r2SCAN run on Ag3In2 (P-3m1) finished: volume = 21.1 Å³/atom
r2SCAN run on Rb2SiS3 (C2/m) finished: volume = 30.0 Å³/atom; vs experiment: volume = 29.48 Å³/atom (296 K, diffraction)
r2SCAN run on orthorhombic Ga5Ir2Sc5 (Immm, orthorhombic) finished: volume = 18.0 Å³/atom
vdW-DF3-opt2 run on hexagonal ZnCuBa2 (P6_3/mmc, hexagonal) finished: volume = 35.8 Å³/atom
r²SCAN+U run on monoclinic V3MgO9 (C2/c, monoclinic) finished: volume = 15.9 Å³/atom
r2SCAN run on Ag2CuAsS4 (Pmn21) finished: volume = 20.9 Å³/atom
r²SCANh run on rhombohedral GaCoLa2O6 (R-3, rhombohedral) finished: volume = 11.2 Å³/atom
PBEsol run on trigonal GaCo3Fe2 (P-3m1, trigonal) finished: volume = 11.1 Å³/atom
HSE06 run on orthorhombic Sn7ZrO16 (Immm, orthorhombic) finished: volume = 12.1 Å³/atom
r2SCAN run on Mn3Co4Ge6 (Cmm2) finished: volume = 13.3 Å³/atom
r²SCAN+rVV10 run on hexagonal CaAs (P-62m, hexagonal) finished: volume = 26.0 Å³/atom; vs experiment: volume = 26.39 Å³/atom (diffraction)
r²SCAN+rVV10 run on tetragonal InAgGeS4 (I-4, tetragonal) finished: volume = 24.2 Å³/atom
HSE06 run on Cs3NbO4 (Imm2) finished: volume = 27.0 Å³/atom
r2SCAN run on NbFeSb (F-43m) finished: volume = 17.3 Å³/atom
r²SCAN+rVV10 run on tetragonal SnY5Te4 (I4/m, tetragonal) finished: volume = 29.2 Å³/atom
r2SCAN run on orthorhombic Zn2Ag2La3Si4 (Immm, orthorhombic) finished: volume = 21.2 Å³/atom